Calculated properties

We ran HSE06@PBE on NaSbSe2 in P2/c and found that its theoretical smallest direct gap is 1.280 eV. When NaSbSe2 (Fm-3m) is measured, the band gap is 1.3 eV (298 K, approximate).
We ran LDA on a free-standing 2D crystal of InGaSeTe (in-plane strain: +2.4%, biaxial) and found that its theoretical smallest direct gap is 0.497 eV.
When Zr$_{4}$S$_{2}$Se$_{3}$Te$_{3}$ in P3m1 is calculated with optB88-vdW (remark: doubtful: it includes the strain energy of another functional's geometry), the formation energy is -1.22 eV per atom.
When AsSb$_{3}$STe$_{5}$ in R3m is calculated with PBE+D3(BJ), the volume is 28.8 Å³ per atom.
When Cs2HgBiF6 in Fm-3m (at 1 GPa) is calculated with PET-MAD-S 1.6 (machine-learned potential), the volume is 21.8 Å³ per atom.
When InAlN$_{2}$ in P3m1 (at the lattice parameters of GaAlN$_{2}$) is calculated with GGA-PBEsol, the theoretical band gap is 0.81 eV. In experiments on Al0.5In0.5N (alloy, wurtzite, P63mc), the optical gap is 2.56 eV (film, sputtered on sapphire, degenerate n-type 10^20-10^21 cm-3, Burstein-Moss shifted).
We ran r2SCAN+rVV10 on WSeTe in P3m1 and found that its theoretical band gap is 0.00 eV.
When SeS$_{2}$ in C2 is calculated with r2SCAN+rVV10, the volume is 25.4 Å³ per atom.
When Se in Pm-3m is calculated with GGA-PBE, the density of states within about 0.2 eV of the Fermi level is 0.481 states/eV per atom and the mean Fermi velocity is 16.19 10⁵ m/s.
When SrCaMn$_{2}$O$_{6}$ in Fm-3m (at the lattice parameters of SrCaTi$_{2}$O$_{6}$) is calculated with GGA-PBEsol, the theoretical band gap is 0.00 eV.
When Mo$_{3}$Ag in P2/m is calculated with LDA, the volume is 15.3 Å³ per atom.
When IrCo$_{4}$Si$_{10}$ in I4/mmm is calculated with GFN1-xTB (tight binding), the lowest optical phonon at the zone centre (negative if imaginary) is 59.31 cm⁻¹.
We ran GGA-PBE on AgBiV$_{4}$O$_{12}$ in P-1 (uniaxial [010] strain of -1.5%) and found that its volume is 15.6 Å³ per atom.
When Pd4Au3Ag2In3 in P-3m1 (at 6 GPa) is calculated with vdW-DF-cx, the theoretical band gap is 0.00 eV.
When Ca$_{2}$AuAlO$_{4}$ in P4/mmm is calculated with GGA-PBE, the volume is 13.3 Å³ per atom.
When cubic LaAlO3 in Pm-3m is calculated with LDA, the theoretical smallest direct gap is 3.377 eV. In the lab, LaAlO3 (perovskite, R-3c) shows a band gap of 5.6 eV.
When AgO in P4$_{2}$/mmc is calculated with GGA-PBEsol, the volume is 14.3 Å³ per atom. As measured, AgO (C2/c) has a volume of 13.33 Å³/atom (diffraction).
We ran SCAN on thortveitite-type Sc$_{2}$Si$_{2}$O$_{7}$ and found that its hole mass (harmonic mean over directions) is 3.037 m_e.
When CuGaS$_{2}$ in P3m1 is calculated with GGA-PBEsol, the formation energy is -0.52 eV per atom.
We ran GGA-PBE on TiW in Cmmm (uniaxial ε_[010] = +3%, ε$_{⊥}$ = 0) (remark: without LO-TO splitting) and found that its highest zone-center phonon frequency is 214 cm⁻¹.
When rock-salt InN in Fm-3m is calculated with r²SCAN (remark: without LO-TO splitting), the highest zone-center phonon frequency is 288 cm⁻¹. Experiment gives InN (F-43m) a highest zone-centre phonon of 457 cm⁻¹ (film, Raman scattering).
We ran GGA-PBE on TiSiC2 in R3m (-1% uniaxial strain along [0001]) and found that its mean transverse strain is 0.221 %.
When rock-salt InSb in Fm-3m (+1% uniaxial strain along [111], other dimensions held) is calculated with PET-MAD-S 1.6 (machine-learned potential) (remark: without LO-TO splitting), the highest zone-center phonon frequency is 96 cm⁻¹. In experiments on unstrained InSb (F-43m), the highest zone-centre phonon is 179.5 cm⁻¹ (300 K, THz-TDS and far-FTIR reflectivity).
When Li$_{2}$TaNbS$_{6}$ in R3 is calculated with GGA-PBE, the volume is 19.5 Å³ per atom.
We ran GGA-PBE on a free-standing 2D crystal of WMoO$_{6}$ (uniaxial strain of +0.5% parallel to the shortest primitive vector) and found that its transverse strain in the plane is -0.118 %.
We ran rSCAN on TaV2N3 in P-6m2 (remark: doubtful) and found that its density of states within about 0.2 eV of the Fermi level is 0.095 states/eV per atom.
When orthorhombic Cd$_{2}$SnO$_{4}$ is calculated with GGA-PBE (remark: without LO-TO splitting), the highest zone-center phonon frequency is 567 cm⁻¹.
When SiGe in P3m1 is calculated with Tersoff (force field), the lowest optical phonon at the zone centre (negative if imaginary) is 77.90 cm⁻¹.
When AlNbC$_{2}$ in P3m1 is calculated with PET-OMat-S (machine-learned potential) (remark: without LO-TO splitting), the highest zone-center phonon frequency is 653 cm⁻¹.
When In4NAsSb2 in R3m is calculated with LDA, the formation energy is 0.11 eV per atom.
We ran GFN1-xTB (tight binding) on TiPtSe$_{4}$ in P-3m1 and found that its theoretical band gap is 0.00 eV.
We ran PET-OMat-S (machine-learned potential) on Ba2Zr2Hf3O12 in R-3 and found that its elastic constant C44 is 55.19 GPa, its Poisson's ratio (Hill average) is 0.283, its longitudinal speed of sound in a polycrystal is 5.346 km/s, its transverse speed of sound in a polycrystal is 2.941 km/s and its elastic Debye temperature is 400.8 K.